Computed values

formula, symmetry, method, remark, highest zone-center phonon [cm-1], experimental value
YSc3O6, Ia-3, r²SCAN, without LO-TO splitting, 652, -
tetragonal Ag6TaVS8, P-4m2, r2SCAN+rVV10, without LO-TO splitting, 401, -
monoclinic Pb4Zr3TiO12, Cm, r²SCAN, without LO-TO splitting, 779, -
monoclinic MnSb2Se4, C2/m, r2SCAN+rVV10, without LO-TO splitting, 224, -
monoclinic Zn2(O2)(SeO4)2, P21/c, r²SCAN, without LO-TO splitting, 1609, -
triclinic MgAl2Te2Se2, P1, r2SCAN+rVV10, without LO-TO splitting, 365, -
tetragonal Y2Mo3O12, P-421m, r²SCAN, without LO-TO splitting, 997, -
hexagonal CsNiCl3, P63/mmc, r2SCAN+U+rVV10, without LO-TO splitting, 284, "highest zone-centre phonon = 258.1 cm⁻¹ (powder, Raman at room temperature)"
hexagonal Nb4VS8, P63/mmc, r²SCAN, without LO-TO splitting, 415, -
trigonal Ba3MgSi2O8, P-3, r²SCAN, without LO-TO splitting, 984, -
MgSb4Se7, C2/m, r2SCAN+rVV10, has imaginary modes; without LO-TO splitting, 291, -
rhombohedral Fe(H2PO2)3, R-3, r2SCAN+rVV10, without LO-TO splitting, 2509, -
C15 CaNi2, Fd-3m, r²SCAN, without LO-TO splitting, 236, -
PrZn3P3, P63/mmc, r²SCAN, has imaginary modes; without LO-TO splitting, 351, -
tetragonal RbAuF4, I4/mcm, r²SCAN, without LO-TO splitting, 587, -
B-type Sm2O3, -, r²SCAN, without LO-TO splitting, 589, "Sm2O3 (Ia-3): highest zone-centre phonon = 554 cm⁻¹ (powder, Raman)"